Computed values

When ScInN2 in R-3m is calculated with PET-MAD-S 1.6 (machine-learned potential), the Voigt–Reuss–Hill shear modulus is 114.6 GPa, the Young's modulus (Voigt–Reuss–Hill average) is 287.2 GPa, the second-order elastic constant C11 is 386.5 GPa, the second-order elastic constant C12 is 110.0 GPa, the second-order elastic constant C13 is 94.79 GPa and the second-order elastic constant C33 is 373.9 GPa.

We ran PET-OMAD-S (machine-learned potential) on Ca₃Bi₂ in No. 164 and found that its Voigt–Reuss–Hill shear modulus is 13.29 GPa, its Young's modulus (Voigt–Reuss–Hill average) is 34.99 GPa, its second-order elastic constant C11 is 54.68 GPa, its second-order elastic constant C12 is 28.43 GPa, its second-order elastic constant C13 is 26.42 GPa and its second-order elastic constant C33 is 30.97 GPa.

When zinc-blende MgS is calculated with DFT-PBEsol, the Voigt–Reuss–Hill shear modulus is 18.23 GPa, the Young's modulus (Voigt–Reuss–Hill average) is 49.54 GPa, the second-order elastic constant C11 is 71.26 GPa, the second-order elastic constant C12 is 52.09 GPa, the second-order elastic constant C44 is 27.99 GPa and the maximum phonon frequency at Γ (simulation cell) is 340.9 1/cm.

We ran PET-OMAD-S (machine-learned potential) on ordered Zn₀.₇₅Hg₀.₂₅Te in No. 215 and found that its Voigt–Reuss–Hill shear modulus is 19.76 GPa, its Young's modulus (Voigt–Reuss–Hill average) is 52.08 GPa, its maximum phonon frequency at Γ (simulation cell) is 179.4 1/cm, its ΔH_mix relative to ZnTe (F4̄3m) and HgTe (F4̄3m) is 9.675 meV/atom, its Hill-averaged Poisson ratio is 0.318 and its polycrystalline longitudinal elastic wave velocity vl is 3.408 km s⁻¹.

We ran DFT-PBEsol on O3-NaRhO₂ in No. 166 and found that its Voigt–Reuss–Hill shear modulus is 69.80 GPa, its Young's modulus (Voigt–Reuss–Hill average) is 177.6 GPa, its second-order elastic constant C11 is 283.5 GPa, its second-order elastic constant C12 is 92.59 GPa and its second-order elastic constant C13 is 74.85 GPa.

When half-Heusler TaFeSb is calculated with PET-OMAD-S (machine-learned potential), the Voigt–Reuss–Hill shear modulus is 76.36 GPa, the Young's modulus (Voigt–Reuss–Hill average) is 197.8 GPa, the second-order elastic constant C11 is 300.1 GPa, the second-order elastic constant C12 is 91.30 GPa, the second-order elastic constant C44 is 61.81 GPa and the Hill-averaged Poisson ratio is 0.295.

We ran DFT-PBEsol on GaBP₂ in No. 156 and found that its Voigt–Reuss–Hill shear modulus is 81.78 GPa, its Young's modulus (Voigt–Reuss–Hill average) is 197.2 GPa, its second-order elastic constant C11 is 218.2 GPa, its second-order elastic constant C12 is 52.19 GPa and its second-order elastic constant C13 is 40.67 GPa.

Measurements on WTe2 (Pmn21) find a Young's modulus of 149.1 GPa (monolayer). We ran rev-vdW-DF2 on WTe₂ in No. 160 and found that its Voigt–Reuss–Hill shear modulus is 28.90 GPa, its Young's modulus (Voigt–Reuss–Hill average) is 69.71 GPa, its second-order elastic constant C11 is 130.9 GPa, its second-order elastic constant C12 is 27.13 GPa and its second-order elastic constant C13 is 14.74 GPa.

Experimentally, TlInSe2 (I4/mcm) has a C11 of 42.11 GPa (single crystal, ultrasonic pulse-echo overlap), a C12 of 12.59 GPa (single crystal, ultrasonic pulse-echo overlap), a C13 of 8.93 GPa (single crystal, ultrasonic pulse-echo overlap) and a C33 of 83.54 GPa (single crystal, ultrasonic pulse-echo overlap). We ran DFT-PBEsol on tetragonal TlInSe2 in I4/mcm and found that its Voigt–Reuss–Hill shear modulus is 14.83 GPa, its Young's modulus (Voigt–Reuss–Hill average) is 38.21 GPa, its second-order elastic constant C11 is 46.30 GPa, its second-order elastic constant C12 is 17.93 GPa, its second-order elastic constant C13 is 17.51 GPa and its second-order elastic constant C33 is 78.82 GPa.

We ran PET-OMAD-S (machine-learned potential) on ScCd in Pm-3m (on the lattice of AgCd) and found that its Voigt–Reuss–Hill shear modulus is 41.76 GPa, its Young's modulus (Voigt–Reuss–Hill average) is 113.2 GPa, its second-order elastic constant C11 is 148.0 GPa, its second-order elastic constant C12 is 122.4 GPa, its second-order elastic constant C44 is 87.03 GPa and its Hill-averaged Poisson ratio is 0.356.

When ZnSe (F-43m) is measured, the shear modulus is 29 GPa (polycrystal, 298 K), the Young's modulus is 68.9 GPa (CVD material), the C11 is 89.5 GPa (zinc blende), the C12 is 52.4 GPa (zinc blende), the C44 is 39.84 GPa (zinc blende) and the Poisson's ratio is 0.28 (zinc blende). When zinc-blende ZnSe is calculated with DFT-PBEsol, the Voigt–Reuss–Hill shear modulus is 29.11 GPa, the Young's modulus (Voigt–Reuss–Hill average) is 76.07 GPa, the second-order elastic constant C11 is 90.04 GPa, the second-order elastic constant C12 is 53.43 GPa, the second-order elastic constant C44 is 39.72 GPa and the Hill-averaged Poisson ratio is 0.307.

We ran DFT-PBEsol on B2NP in P3m1 and found that its Voigt–Reuss–Hill shear modulus is 190.8 GPa, its Young's modulus (Voigt–Reuss–Hill average) is 444.6 GPa, its second-order elastic constant C11 is 459.1 GPa, its second-order elastic constant C12 is 89.26 GPa, its second-order elastic constant C13 is 62.72 GPa and its second-order elastic constant C33 is 664.8 GPa.

When ScNi in Pm-3m (at 12 GPa) is calculated with PET-OMAD-S (machine-learned potential), the Voigt–Reuss–Hill shear modulus is 54.88 GPa, the Young's modulus (Voigt–Reuss–Hill average) is 147.5 GPa, the second-order elastic constant C11 is 208.6 GPa, the second-order elastic constant C12 is 132.2 GPa, the second-order elastic constant C44 is 69.94 GPa and the Hill-averaged Poisson ratio is 0.344.

In the lab, unstrained GeTe (R3m) shows a shear modulus of 23.4 GPa (ultrasonic pulse-echo time of flight) and a Young's modulus of 50.9 GPa (resonant ultrasound spectroscopy at room temperature). We ran DFT-PBEsol on alpha-GeTe in R3m (+1.6% biaxial strain in the (0001) plane) and found that its Voigt–Reuss–Hill shear modulus is 23.04 GPa, its Young's modulus (Voigt–Reuss–Hill average) is 58.26 GPa, its second-order elastic constant C11 is 98.48 GPa, its second-order elastic constant C12 is 15.25 GPa and its second-order elastic constant C13 is 24.37 GPa.

When CuWMoAl in No. 216 is calculated with EAM (force field), the Voigt–Reuss–Hill shear modulus is 45.41 GPa, the Young's modulus (Voigt–Reuss–Hill average) is 122.7 GPa, the second-order elastic constant C11 is 175.7 GPa, the second-order elastic constant C12 is 118.0 GPa, the second-order elastic constant C44 is 61.58 GPa and the Hill-averaged Poisson ratio is 0.351.

We ran PET-OMat-S (machine-learned potential) on Li₂ZnGe in No. 216 and found that its Voigt–Reuss–Hill shear modulus is 33.89 GPa, its Young's modulus (Voigt–Reuss–Hill average) is 83.01 GPa, its second-order elastic constant C11 is 73.30 GPa, its second-order elastic constant C12 is 38.74 GPa, its second-order elastic constant C44 is 53.07 GPa and its Hill-averaged Poisson ratio is 0.225.

When chalcopyrite CuGaSe₂ in No. 122 is calculated with DFT-PBEsol, the Voigt–Reuss–Hill shear modulus is 30.73 GPa, the Young's modulus (Voigt–Reuss–Hill average) is 80.51 GPa, the second-order elastic constant C11 is 96.44 GPa, the second-order elastic constant C12 is 57.97 GPa, the second-order elastic constant C13 is 57.88 GPa and the second-order elastic constant C33 is 95.62 GPa.

We ran DFT-PBEsol on Li₂ClF in No. 123 and found that its Voigt–Reuss–Hill shear modulus is 29.76 GPa, its Young's modulus (Voigt–Reuss–Hill average) is 73.14 GPa, its maximum phonon frequency at Γ (simulation cell) is 508.6 1/cm, its Hill-averaged Poisson ratio is 0.229, its polycrystalline longitudinal elastic wave velocity vl is 6.146 km s⁻¹ and its transverse wave speed cT in a polycrystalline solid is 3.643 km s⁻¹.

We ran PET-OMat-S (machine-learned potential) on MoAl2 in P6/mmm and found that its Voigt–Reuss–Hill shear modulus is 71.56 GPa, its Young's modulus (Voigt–Reuss–Hill average) is 184.9 GPa, its second-order elastic constant C11 is 255.9 GPa, its second-order elastic constant C12 is 134.4 GPa, its second-order elastic constant C13 is 43.65 GPa and its second-order elastic constant C33 is 380.4 GPa.

When rock-salt BaS in Fm-3m is calculated with DFT (LDA), the Voigt–Reuss–Hill shear modulus is 27.39 GPa, the Young's modulus (Voigt–Reuss–Hill average) is 69.70 GPa, the second-order elastic constant C11 is 116.6 GPa, the second-order elastic constant C12 is 18.23 GPa, the second-order elastic constant C44 is 18.11 GPa and the Hill-averaged Poisson ratio is 0.272.

We ran DFT-PBEsol on K₂S in No. 225 and found that its Voigt–Reuss–Hill shear modulus is 10.16 GPa, its Young's modulus (Voigt–Reuss–Hill average) is 26.22 GPa, its second-order elastic constant C11 is 36.79 GPa, its second-order elastic constant C12 is 12.81 GPa, its second-order elastic constant C44 is 9.10 GPa and its Hill-averaged Poisson ratio is 0.290.

When ZnSiN₂ in No. 160 (-3% biaxial strain in the (0001) plane) is calculated with DFT-PBEsol, the Voigt–Reuss–Hill shear modulus is 97.07 GPa, the Young's modulus (Voigt–Reuss–Hill average) is 253.9 GPa, the second-order elastic constant C11 is 386.6 GPa, the second-order elastic constant C12 is 150.6 GPa and the second-order elastic constant C13 is 119.1 GPa.

We ran DFT-PBEsol on ordered Sn₀.₅Ge₀.₂₅Si₀.₂₅ in No. 115 (+2.4% biaxial strain in the (001) plane) and found that its Voigt–Reuss–Hill shear modulus is 33.81 GPa, its Young's modulus (Voigt–Reuss–Hill average) is 82.83 GPa, its second-order elastic constant C11 is 98.60 GPa, its second-order elastic constant C12 is 16.59 GPa, its second-order elastic constant C13 is 36.05 GPa and its second-order elastic constant C33 is 77.17 GPa.

When In₂AlAs₃ in No. 156 is calculated with DFT-PBEsol, the Voigt–Reuss–Hill shear modulus is 30.06 GPa, the Young's modulus (Voigt–Reuss–Hill average) is 77.37 GPa, the second-order elastic constant C11 is 106.4 GPa, the second-order elastic constant C12 is 40.34 GPa and the second-order elastic constant C13 is 34.07 GPa.

As measured, unstrained C (graphite, P63/mmc) has a shear modulus of 9.7 GPa (polycrystal, 298 K, isotropic graphite, extrapolated to zero porosity), a Young's modulus of 1000 GPa (single crystal, whisker, tensile modulus along whisker axis), a C11 of 1060 GPa (298 K, highly ordered pyrolytic graphite, in air), a C12 of 180 GPa (300 K), a C13 of 0 GPa (single crystal, inelastic x-ray scattering) and a C33 of 37 GPa. When 2H graphite (C) (+1.2% biaxial strain in the (0001) plane) is calculated with rev-vdW-DF2, the Voigt–Reuss–Hill shear modulus is 118.6 GPa, the Young's modulus (Voigt–Reuss–Hill average) is 278.7 GPa, the second-order elastic constant C11 is 975.4 GPa, the second-order elastic constant C12 is 146.0 GPa, the second-order elastic constant C13 is -10.90 GPa and the second-order elastic constant C33 is 41.12 GPa.

We ran PET-OMat-S (machine-learned potential) on TiMoC in No. 109 and found that its Voigt–Reuss–Hill shear modulus is 52.93 GPa, its Young's modulus (Voigt–Reuss–Hill average) is 145.8 GPa, its second-order elastic constant C11 is 408.5 GPa, its second-order elastic constant C12 is 134.8 GPa, its second-order elastic constant C13 is 121.0 GPa and its second-order elastic constant C33 is 256.9 GPa.

When SrAg₂Si₂ in No. 139 is calculated with PET-OMAD-S (machine-learned potential), the Voigt–Reuss–Hill shear modulus is 44.45 GPa, the Young's modulus (Voigt–Reuss–Hill average) is 112.0 GPa, the second-order elastic constant C11 is 135.3 GPa, the second-order elastic constant C12 is 28.32 GPa, the second-order elastic constant C13 is 60.85 GPa and the second-order elastic constant C33 is 133.7 GPa.

When TiAl3 (I4/mmm) is measured, the shear modulus is 93 GPa (tI8, polycrystal, average of single-crystal constants), the Young's modulus is 215 GPa, the C11 is 217.7 GPa (tetragonal, single crystal), the C12 is 57.7 GPa (tetragonal, single crystal), the C13 is 45.5 GPa (tetragonal, single crystal) and the C33 is 217.5 GPa (tetragonal, single crystal). When D022 TiAl₃ is calculated with PET-OMat-S (machine-learned potential), the Voigt–Reuss–Hill shear modulus is 81.09 GPa, the Young's modulus (Voigt–Reuss–Hill average) is 191.6 GPa, the second-order elastic constant C11 is 181.2 GPa, the second-order elastic constant C12 is 79.48 GPa, the second-order elastic constant C13 is 41.85 GPa and the second-order elastic constant C33 is 213.7 GPa.

Measurements on Ag (Fm-3m) find a shear modulus of 30.3 GPa (293 K, isotropic aggregate), a Young's modulus of 75.8 GPa (fcc), a C11 of 124 GPa (single crystal, 300 K), a C12 of 93.7 GPa (single crystal, 298 K), a C44 of 46.12 GPa (fcc, single crystal, 300 K) and a Poisson's ratio of 0.37 (fcc, 298 K). We ran EAM (force field) on Ag in No. 225 and found that its Voigt–Reuss–Hill shear modulus is 29.86 GPa, its Young's modulus (Voigt–Reuss–Hill average) is 81.77 GPa, its second-order elastic constant C11 is 124.8 GPa, its second-order elastic constant C12 is 93.82 GPa, its second-order elastic constant C44 is 46.27 GPa and its Hill-averaged Poisson ratio is 0.369.

Measurements on NbC (Fm-3m) find a shear modulus of 198 GPa (room-temperature experiment of Brown et al. 1966), a Young's modulus of 580 GPa, a C11 of 620 GPa (rock salt, single crystal), a C12 of 200 GPa (rock salt, single crystal), a C44 of 150 GPa (rock salt, single crystal) and a Poisson's ratio of 0.229. When rock-salt NbC in No. 225 is calculated with PET-MAD-S 1.6 (machine-learned potential), the Voigt–Reuss–Hill shear modulus is 104.5 GPa, the Young's modulus (Voigt–Reuss–Hill average) is 269.5 GPa, the second-order elastic constant C11 is 495.4 GPa, the second-order elastic constant C12 is 71.99 GPa, the second-order elastic constant C44 is 62.39 GPa and the Hill-averaged Poisson ratio is 0.289.

We ran DFT-PBEsol on Zn2SSe in P3m1 (+0.8% biaxial strain in the (0001) plane) and found that its Voigt–Reuss–Hill shear modulus is 30.45 GPa, its Young's modulus (Voigt–Reuss–Hill average) is 79.54 GPa, its second-order elastic constant C11 is 110.5 GPa, its second-order elastic constant C12 is 50.83 GPa and its second-order elastic constant C13 is 40.13 GPa.

When AlBAs₂ in No. 115 is calculated with PET-OMAD-S (machine-learned potential), the Voigt–Reuss–Hill shear modulus is 52.52 GPa, the Young's modulus (Voigt–Reuss–Hill average) is 132.1 GPa, the maximum phonon frequency at Γ (simulation cell) is 593.9 1/cm, the Hill-averaged Poisson ratio is 0.258, the polycrystalline longitudinal elastic wave velocity vl is 6.105 km s⁻¹ and the transverse wave speed cT in a polycrystalline solid is 3.488 km s⁻¹.